At the rev-vdW-DF2 level, 1T-TaSe2 (ε_biaxial = -3%, strain plane (0001)) shows a density of states within about 0.4 eV of the Fermi level of 0.440 states/eV per atom. According to DFT-PBE, monoclinic Li2Ag5 (C2/m) has a density of states within about 0.2 eV of the Fermi level of 0.294 states/eV per atom. At the revPBE level, cubic Cs2MnH6 (Fm-3m) shows a hole mass (harmonic mean over directions) of 1.871 m_e and a largest spin moment on one atom of 3.017 μB. At the DFT-PBE level, the (010) surface plane of orthorhombic HfVSi4 (Amm2) (8.9 Å thin film) shows a computed band gap of 0.00 eV. At the PBE+rVV10L level, the (110) surface plane of tetragonal ordered In0.5Al0.5N (I-42d) (5.0 Å thin film) shows a computed smallest direct gap of 0.741 eV. In the lab, In0.5Al0.5N (alloy, wurtzite, P63mc) shows an optical gap of 2.56 eV (film, sputtered on sapphire, degenerate n-type 10^20-10^21 cm-3, Burstein-Moss shifted). According to DFT-r2SCAN, O substituting for F (OF) in cubic SrF2 (Fm-3m) (1 out of 16) has a net spin moment of the cell of 1 μB. At the rigid-ion Morse (force field) level, cubic ZnNi3O4 (Pm-3m) (remark: not the ground state) shows a bulk modulus of 194 GPa. According to vdW-DF-C09, the (010) surface plane of monoclinic Ge2SiN4 (P2_1/m) (6.0 Å thin film) has an electron affinity of 4.76 eV. According to HSE06@PBE, a sheet of monoclinic W2SSe2Te (Cm) (1L) has a computed band gap of 1.91 eV. According to DFT-PBE, the (100) surface plane of tetragonal CaMnFeP2 (I-4m2) (7.6 Å thin film) (remark: doubtful) has a density of states within about 0.2 eV of the Fermi level of 1.105 states/eV per atom. According to MACE-MPA-0 (machine-learned potential), Sc2AlBiO6 (R3) has a bulk modulus of 142 GPa. According to DFT-PBE, a neutral Mo monovacancy (VMo) in trigonal TaMoN2 (P-3m1) (vs. pure elements, 36 atoms/cell) has a defect formation energy of 0.78 eV. At the DFT-r2SCAN level, a sheet of YCI (C2/m) (2 layers) shows a density of states within about 0.2 eV of the Fermi level of 0.297 states/eV per atom. According to DFT-PBE, the (010) surface plane of orthorhombic NaLaNi2O4 (Amm2) (9.1 Å thin film) has a work function of 3.01 eV. According to DFT-HSE06, the (110) surface of TiSnS4 (Imma) (10.2 Å film) has an electron affinity of 5.17 eV. At the DFT (LDA) level, the (111) surface plane of cuprite-structure Ag2O (5.4 Å thin film) shows an electron affinity of 4.88 eV. At the DFT-PBEsol level, tetragonal Nb4CrN5 (I4/mmm) (remark: not the ground state) shows a spin polarisation near the Fermi level of 7.20 % and a largest spin moment on one atom of 2.204 μB. According to DFT-HSE06, a sheet of Pb3BrCl5 has an electron affinity of 3.98 eV. According to DFT-PBEsol, the (100) surface of C11b NbSi2 (I4/mmm) (8.2 Å film) has a work function of 4.26 eV. Measurements on NbSi2 (P6222) find a work function of 4.19 eV (298 K). At the DFT-r2SCAN level, rock-salt SnTe shows a bulk modulus of 44 GPa. In experiments on SnTe (Fm-3m), the bulk modulus is 43.3 GPa (cubic, single crystal, 250 K, from single-crystal elastic constants). According to DFT-PBE, the (11-20) surface plane of rhombohedral ScAlO3 (R3c) (7.7 Å thin film) has an electron affinity of 2.88 eV. At the PET-OMat-S (machine-learned potential) level, the neutral Ni self-interstitial (Ni_i) in 1T-NiTe2 (P-3m1) (in the nickel-rich limit, using a cell of 27 atoms) shows a defect formation energy of -0.01 eV. At the DFT-r2SCAN level, cubic Rb2TeCl6 (Fm-3m) shows a volume of 30.4 Å³ per atom. In experiments on Rb2TeCl6 (Fm-3m), the volume is 29.66 Å³/atom (diffraction). According to DFT-PBEsol, a neutral Se monovacancy (VSe) in rock-salt PbSe (Fm-3m) (simulation box of 32 atoms) (remark: doubtful: the moment doesn't fit the electron count, so bands are partly filled on this k-mesh) has a net spin moment of the cell of 0.750 μB and a largest spin moment on one atom of 0.025 μB. At the WC level, a neutral Hg vacancy (site 2 of 3) in CdHgS2 (P3m1) (36-atom cell) (remark: doubtful: the moment doesn't fit the electron count, so bands are partly filled on this k-mesh) shows a net spin moment of the cell of 0.909 μB and a largest spin moment on one atom of 0.162 μB. At the WC level, the (001) surface plane of C54-TiSi2 (6.4 Å thin film) shows a density of states within about 0.2 eV of the Fermi level of 0.920 states/eV per atom. At the DFT (LDA) level, the (11-20) surface plane of rhombohedral ordered Ga0.5Al1.5O3 (R-3) (9.8 Å thin film) shows an ionization potential of 8.04 eV. According to MS2, neutral antisite P on the Ga sublattice (PGa) (site 4 of 5) in trigonal InGa5P5Sb (P3m1) (simulation box of 36 atoms) (remark: doubtful) has a net spin moment of the cell of 0.444 μB and a largest spin moment on one atom of 0.033 μB. According to PW91, rhombohedral Cd2ZrTiO6 (R3) (remark: doubtful: it includes the strain energy of another functional's geometry) has an energy of formation of -2.33 eV per atom. At the PW91 level, InAlAsSb (R3m) shows a density of states within about 0.4 eV of the Fermi level of 0.438 states/eV per atom. According to DFT-r2SCAN, Ni substituting for Mn in Mn (Fm-3m) (1 in 27) (remark: doubtful) has a substitution energy of 0.14 eV. According to DFT-PBEsol, the (001) surface plane of orthorhombic Fe2CoPd (Cmcm) (4.0 Å thin film) has a density of states within about 0.2 eV of the Fermi level of 0.948 states/eV per atom, a spin polarisation near the Fermi level of -63.26 % and a largest spin moment on one atom of 2.984 μB.